Simulation summary

Mg3Cu3As4 (P-43m) | DFT-PBEsol (remark: without LO-TO splitting) | highest zone-center phonon 281 cm-1
Ta2O5 (Cmmm), under 2.5 GPa | DFT-PBEsol (remark: without LO-TO splitting) | highest zone-center phonon 873 cm-1
SnO, ultrathin sheet, biaxial strain ε_∥ = -0.5% | PET-OMAD-S (machine-learned potential) (remark: doubtful: it relaxed to a cell whose proportions differ from the given one's by over 8%; without LO-TO splitting) | highest zone-center phonon 564 cm-1
HgPbSSe (Pmm2) | DFT (LDA) (remark: without LO-TO splitting) | highest zone-center phonon 227 cm-1
HfPtSi (F-43m) | DFT-PBEsol (remark: without LO-TO splitting) | highest zone-center phonon 268 cm-1
YScAlN3 (P3m1), uniaxial strain ∥ [1-100]: +1.2% | PET-OMAD-S (machine-learned potential) (remark: without LO-TO splitting) | highest zone-center phonon 673 cm-1
CdO (P42/mnm) | DFT (LDA) (remark: without LO-TO splitting) | highest zone-center phonon 505 cm-1 [observed: CdO (rocksalt, Fm-3m): highest zone-centre phonon 262 cm⁻¹ (infrared measurements)]
MgCdNF (P3m1), under biaxial strain of +3% in the (0001) plane, other dimensions fixed | DFT-PBEsol (remark: without LO-TO splitting) | highest zone-center phonon 545 cm-1
AlGaS3 (R32) | DFT-PBEsol (remark: without LO-TO splitting) | highest zone-center phonon 395 cm-1
B2NP (P-6m2) | rev-vdW-DF2 (remark: without LO-TO splitting) | highest zone-center phonon 1335 cm-1
ordered Sc0.5In0.5N (P4/mmm) | DFT-PBEsol (remark: without LO-TO splitting) | highest zone-center phonon 507 cm-1
InAlPAs (R3m), biaxially strained by +3% in the (0001) plane | GFN1-xTB (tight binding) (remark: without LO-TO splitting) | highest zone-center phonon 330 cm-1